Co<sub>5</sub>Ni<sub>2</sub> (#12), (31-1) slab by DFT-r2SCAN -> work function 5.00 eV
fluorite-type AuGa<sub>2</sub>, (100) slab by DFT-r2SCAN -> surface energy 0.86 J/m²
BiPtAlSe4 (C2/m) by r2SCAN+rVV10 -> density 7.93 g/cm³, energy above competing phases 128 meV/atom, cohesive energy 3.84 eV/atom, states at Fermi level 0.19 per eV per atom
Ni<sub>3</sub>Pd<sub>13</sub>Te<sub>2</sub> (#12) by DFT-r2SCAN (remark: the magnetic order is undecided) -> net magnetic moment 0.25 μB per atom
Co6InN3 (P4mm) by DFT-r2SCAN -> formation energy 0.08 eV per atom
anatase (titania) by r2SCAN+U -> volume 11.5 Å³ per atom [experiment: volume 11.36 Å³/atom (diffraction)]
PaMnAl (#74) by DFT-r2SCAN -> volume 18.1 Å³ per atom
LaCu<sub>2</sub>Au<sub>4</sub> (#62) by DFT-r2SCAN -> density 13.64 g/cm³, energy above competing phases 18 meV/atom, cohesive energy 4.09 eV/atom, states at Fermi level 0.41 per eV per atom